Calculated properties

Formula & Symmetry & System & Theory & Volume [Å³ per atom] & expt. \\
\hline
Ba₂SrMgTe₄ & P2/m, No. 10 & - & LDA & 35.4 & - \\
TaPb2 & Fddd & - & r2SCAN & 24.2 & - \\
Ca₄TiRuO₈ & Cmmm, No. 65 & - & MACE-MPA-0 (machine-learned potential) & 12.8 & - \\
Al₂OTe₂ & Imm2, No. 44 & - & r2SCAN & 28.8 & - \\
Al₅SiS₄ & I4/m, No. 87 & - & PBEsol & 16.8 & - \\
ordered MgS₀.₅Se₀.₅ & Fmmm, No. 69 & - & r2SCAN & 18.9 & - \\
Ca₃STe₂ & P-3m1, No. 164 & - & SevenNet-0 (machine-learned potential) & 29.7 & - \\
CoPtPd₂ & I-4m2, No. 119 & - & PBEsol & 13.8 & - \\
Os₄Au₅ & I4/mmm, No. 139 & - & r2SCAN+rVV10 & 15.8 & - \\
Cu₈Pb & I4/mmm, No. 139 & - & SevenNet-0 (machine-learned potential) & 13.6 & - \\
ZrPd₅Ga & P4/mmm, No. 123 & ε_[001] = -2%, uniaxial & r2SCAN & 16.0 & - \\
LaZr₇Si₈ & Cm, No. 8 & - & PET-OMAD-S (machine-learned potential) & 18.1 & - \\
1T-TiSe2 & P-3m1 & - & LDA & 20.4 & volume = 21.80 Å³/atom (diffraction) \\
In₃Al₄AsP₆ & R3m, No. 160 & - & PET-OMAD-S (machine-learned potential) & 22.8 & - \\
Mg2Cd3S5 & I-4m2 & - & r2SCAN & 24.2 & - \\
C₄H₉PO₄Te & Pc, No. 7 & - & rVV10 & 11.9 & - \\